Calculated properties

La2MnAlO6 in P4/mmm, at p = 4 GPa
functional: PBE
maximum spin magnetic moment on a single atom: 2.800 μ_B

LiErSe2 in R-3m, under biaxial strain of +2.4% in the (0001) plane, other dimensions fixed
functional: HSEsol
maximum spin magnetic moment on a single atom: 3.000 μ_B

CdCoF4 in Cmmm
functional: PBEsol
maximum spin magnetic moment on a single atom: 2.616 μ_B

K3LiMn2F8 in P-3m1
functional: r2SCAN
maximum spin magnetic moment on a single atom: 4.520 μ_B

NaScVO4 in Pmc2_1
functional: PBE+U
maximum spin magnetic moment on a single atom: 1.030 μ_B

NaNdS2 in R-3m, -0.5% (0001) biaxial strain
functional: r²SCAN0+D4
maximum spin magnetic moment on a single atom: 2.988 μ_B

Li3Mn4FeO8 in P-1
functional: r2SCAN
maximum spin magnetic moment on a single atom: 4.280 μ_B

SrFe2Si2O8 in P-3
functional: r2SCAN
maximum spin magnetic moment on a single atom: 4.080 μ_B

NiSnCl6 (nickel hexachlorostannate) in R3, fixed NiSnBr6 cell
functional: rev-vdW-DF2
maximum spin magnetic moment on a single atom: 1.440 μ_B

Cu2FeGeS4 in Fmm2, +1.5% shear strain between [010] and [001]
functional: mBJ
maximum spin magnetic moment on a single atom: 3.338 μ_B
experiment: unstrained Cu2FeGeS4 (I-42m): ordered moment = 3.5 μB (for Fe, 4.2 K, powder neutron diffraction)

VNbAs2Cl2 in P2/m, +3% (010) biaxial strain
functional: WC
maximum spin magnetic moment on a single atom: 1.600 μ_B

Ba2Co2In in C2
functional: PBE
maximum spin magnetic moment on a single atom: 1.190 μ_B

SbFeO3 in R3c, +0.5% biaxial strain in the (0001) plane
functional: revTPSS
maximum spin magnetic moment on a single atom: 3.764 μ_B

spinel Sc2MnS4, +1.6% [001] uniaxial strain, lateral dimensions fixed
functional: PW91
maximum spin magnetic moment on a single atom: 4.511 μ_B
experiment: unstrained Sc2MnS4 (cubic spinel, Fd-3m): ordered moment = 5.27 μB (single crystal, for Mn, 1.38 K, single-crystal neutron diffraction refinement)

CuCrS2 (copper chromium disulfide) in R3m, +1% (0001) biaxial strain
functional: HSE06
maximum spin magnetic moment on a single atom: 3.068 μ_B
experiment: unstrained CuCrS2 (R3m): ordered moment = 2.37 μB (for Cr, by neutron diffraction)

FeTeO4 in Cmmm
functional: LDA
remark: not the ground state
maximum spin magnetic moment on a single atom: 3.629 μ_B